{"compound": "CrSb2", "space_group": "Pnnm", "system": "(010) surface, 13.8 Å film", "method": "SevenNet-0 (machine-learned potential)", "remark": "not the ground state", "γ_surf [J m⁻²]": 0.63}
{"compound": "Sc6InAlC2", "space_group": "P4/mmm", "method": "PBEsol", "a [Å]": 4.488, "length of lattice vector c [Å]": 8.977}
{"compound": "B2 AgCd(1 1 0) surface", "system": "film 11.7 angstroms in thickness", "method": "PET-OMAD-S (machine-learned potential)", "γ_surf [J m⁻²]": 0.86}
{"compound": "ordered Hg0.5Cd0.5S", "space_group": "Cm", "system": "substitutional Cu on the Cd site (Cu(Cd)) (site 2 of 3), 1 of 9 replaced", "method": "PBE", "theoretical ε(lowest unoccupied) − ε(highest occupied) [eV]": 0.000}
{"compound": "CsCl-type cesium iodide(1 1 0) surface", "space_group": "Pm-3m", "system": "film 12.7 angstroms in thickness", "method": "PET-OMat-S (machine-learned potential)", "γ_surf [J m⁻²]": 0.09}
{"compound": "rhombohedral silver antimony telluride", "experimental value": "a = 4.295, c = 21.073 Å (neutron powder diffraction)", "method": "r2SCAN", "a [Å]": 4.335, "length of lattice vector c [Å]": 20.88}
{"compound": "ordered Cd0.4Zn0.6Se0.8Te0.2(1 0 0) surface", "space_group": "Imm2", "system": "film 6.3 angstroms in thickness", "method": "PET-MAD-S 1.6 (machine-learned potential)", "γ_surf [J m⁻²]": 0.39}
{"compound": "ordered SnSSe0.5Te0.5", "space_group": "P3m1", "system": "neutral antisite Sn on the Te sublattice (Sn(Te)), -0.75% biaxial epitaxial strain on (0001) (ordered-phase indexing), 24-atom simulation cell, elemental phases as reference", "method": "MACE-MPA-0 (machine-learned potential)", "remark": "doubtful: it includes the strain energy of another functional's geometry", "defect formation energy [eV]": 0.25}
{"compound": "Ni3Al4(0 0 1) surface", "space_group": "C2/m", "system": "film 4.6 angstroms in thickness", "method": "WC", "remark": "doubtful: it includes the strain energy of another functional's geometry", "γ_surf [J m⁻²]": 1.42}
{"compound": "ScGa2Al3N6", "space_group": "C2/m", "system": "(010) surface, 13.4 Å film", "method": "PBE", "E_vac − E_VBM [eV]": 4.90}
{"compound": "RuRh(11-20) surface", "space_group": "R-3m", "system": "film 4.0 angstroms in thickness", "method": "revPBE", "density of states N(E) averaged over approximately EF ± 0.2 eV [states/eV per atom]": 1.475}
{"compound": "Hf2ZrSTeSe4", "space_group": "Cm", "method": "rev-vdW-DF2", "theoretical bandgap energy [eV]": 0.00}
{"compound": "Pt3In2", "space_group": "P63/mmc", "system": "(0001) surface, 20.6 Å film", "method": "r2SCAN", "remark": "doubtful", "density of states N(E) averaged over approximately EF ± 0.2 eV [states/eV per atom]": 0.294}
{"compound": "Mg3CdS4", "space_group": "R3m", "system": "under -1.5% of biaxial strain in the (111) plane", "method": "PBEsol", "a [Å]": 7.929, "length of lattice vector c [Å]": 9.990}
{"compound": "W2S3Te", "space_group": "Pmc21", "system": "sheet, 2 layers", "method": "r2SCAN+D3(BJ)", "remark": "doubtful", "EA [eV]": 3.30}
{"compound": "LiAg3O2", "space_group": "Ibam", "system": "neutral missing Ag atom (V(Ag)) (8-fold site), 24-atom cell, μi = μi(pure element)", "method": "PBEsol+D3", "remark": "doubtful: it includes the strain energy of another functional's geometry", "defect formation energy [eV]": 1.37}